{"compound": "LiMgGaO3", "space_group": "Imm2", "method": "r2SCAN meta-GGA", "remark": "doubtful", "mh* (harmonic average over directions) [m₀]": 1.538}
{"compound": "W3Nb", "space_group": "Cmcm", "method": "r2SCAN meta-GGA", "electrical resistivity at 300 K [μΩ-cm]": 4.5}
{"compound": "LiInO2", "space_group": "I-42d", "method": "GGA-PBEsol", "formation enthalpy [eV per atom]": -1.70}
{"compound": "Fe3Zn", "space_group": "Cmmm", "method": "GGA-PBEsol", "remark": "doubtful", "N(E) within ~0.4 eV of EF [states/eV per atom]": 1.021, "spin polarization near the Fermi level [%]": -2.99, "maximum local spin moment [μ_B]": 1.798}
{"compound": "Sn2Pb3Si3", "space_group": "Cmm2", "method": "PET-MAD-S 1.6 (machine-learned potential)", "cell volume per atom [Å³ per atom]": 31.1}
{"compound": "Ni5AuSn2", "space_group": "Amm2", "method": "rSCAN", "N(E) within ~0.2 eV of EF [states/eV per atom]": 0.577}
{"compound": "Ta2PtAl3", "space_group": "P63/mmc", "method": "SevenNet-l3i5 (machine-learned potential)", "cell volume per atom [Å³ per atom]": 15.7}
{"compound": "K2AlInO4", "space_group": "P2/m", "method": "GGA-PBEsol", "static εr": 12.5}
{"compound": "InAl3As3Sb", "space_group": "P3m1", "method": "PET-OMat-S (machine-learned potential)", "lowest optical phonon frequency at Γ (imaginary shown as negative) [cm-1]": 41.11, "lattice thermal conductivity at 300 K, averaged over x, y and z [W/m·K]": 18.41, "lattice thermal conductivity κ⊥ (normal to c) at 300 K [W/m·K]": 21.96, "c-axis κ_lat at 300 K [W/m·K]": 11.32, "isotropic average of the lattice thermal conductivity tensor at 300 K in the absence of isotopic disorder [W/m·K]": 18.50}
{"compound": "Sc3ZnO", "space_group": "Pm-3m", "method": "vdW-DF-C09", "remark": "without LO-TO splitting", "highest phonon wavenumber at q = 0 (without LO–TO splitting) [cm-1]": 531}
{"compound": "Fe2BiNbO6", "space_group": "R3", "method": "HSE06 hybrid DFT", "calculated band gap [eV]": 2.18}
{"compound": "CsRbCdZn2O4", "space_group": "Cm", "method": "GGA-PBEsol", "highest zone-center phonon frequency of the computed cell [cm-1]": 465.3}
{"compound": "Sr2GaAl7", "space_group": "P-4m2", "method": "GGA-PBEsol", "N(E) within ~0.2 eV of EF [states/eV per atom]": 0.236}
{"compound": "ordered BaTe0.5S0.5", "space_group": "P4/mmm", "method": "HSE06 hybrid DFT", "calculated band gap [eV]": 2.53}
{"compound": "CuAl", "space_group": "P4mm", "method": "HSE06 hybrid DFT", "N(E) within ~0.2 eV of EF [states/eV per atom]": 0.262}
{"compound": "W5MoN6", "space_group": "P-6m2", "method": "MACE-MPA-0 (machine-learned potential)", "Voigt–Reuss–Hill shear modulus [GPa]": 211.7, "Hill Young's modulus EH [GPa]": 553.7, "single-crystal elastic constant C11 [GPa]": 767.0, "single-crystal elastic constant C12 [GPa]": 398.2, "single-crystal elastic constant C13 [GPa]": 259.1, "single-crystal elastic constant C33 [GPa]": 957.1}
{"compound": "Zr2MnZn3", "space_group": "R-3m", "method": "WC", "calculated band gap [eV]": 0.00}
{"compound": "Ti4RhIn", "space_group": "P4/mmm", "method": "GGA-PBEsol", "cell volume per atom [Å³ per atom]": 16.5}
{"compound": "Ba2CuSe3", "space_group": "Immm", "method": "r2SCAN meta-GGA", "formation enthalpy [eV per atom]": -1.60}
{"compound": "SrTiO3", "space_group": "R-3", "method": "rSCAN", "calculated band gap [eV]": 4.11, "expt.": "SrTiO3 (perovskite, Pm-3m): band gap 3.27 eV"}
{"compound": "Cu2SiTeS2", "space_group": "Cc", "method": "r2SCAN meta-GGA", "cell volume per atom [Å³ per atom]": 20.0}
{"compound": "Hf2BC", "space_group": "Amm2", "method": "r2SCAN meta-GGA", "formation enthalpy [eV per atom]": -0.53}
{"compound": "BeAg2SnSe4", "space_group": "I-42m", "method": "GGA-PBEsol", "formation enthalpy [eV per atom]": -0.31}
{"compound": "Sr4AgAu3P2Sb2", "space_group": "Imm2", "method": "HSE12s", "cell volume per atom [Å³ per atom]": 25.9}
{"compound": "AgCuF6", "space_group": "R-3", "method": "HISS", "mh* (harmonic average over directions) [m₀]": 1.149, "Voigt–Reuss–Hill shear modulus [GPa]": 34.85, "Hill Young's modulus EH [GPa]": 76.17, "single-crystal elastic constant C11 [GPa]": 68.00, "single-crystal elastic constant C12 [GPa]": -14.78, "single-crystal elastic constant C13 [GPa]": 29.73}
{"compound": "MgCaScIn", "space_group": "F-43m", "method": "AM05", "formation enthalpy [eV per atom]": -0.26}
{"compound": "Ta2WSiC4", "space_group": "P3m1", "system": "biaxially strained by +1.6% in the (0001) plane, cell otherwise fixed", "method": "r2SCAN+SOC", "N(E) within ~0.2 eV of EF [states/eV per atom]": 0.482, "energy relative to the unstrained structure [meV/atom]": 9.470, "avg. in-plane stress (+ = tension) [GPa]": 7.160}
{"compound": "Ba2MgB2O6", "space_group": "C2/m", "method": "DD-r2SCANH", "calculated band gap [eV]": 8.45}
{"compound": "LaCu2InO4", "space_group": "P-3m1", "method": "SevenNet-0 (machine-learned potential)", "cell volume per atom [Å³ per atom]": 16.5}
{"compound": "Ta4CoSi", "space_group": "I422", "method": "r2SCAN meta-GGA", "N(E) within ~0.2 eV of EF [states/eV per atom]": 0.852}
{"compound": "Sr2P2O7", "space_group": "C2/m", "method": "HSE06 hybrid DFT", "cell volume per atom [Å³ per atom]": 14.8, "expt.": "Sr2P2O7 (Pna21): volume 14.42 Å³/atom (diffraction)"}
{"compound": "Ta2ZnAl", "space_group": "Amm2", "system": "(001) biaxial strain, ε = +1%", "method": "r2SCAN meta-GGA", "cell volume per atom [Å³ per atom]": 16.4}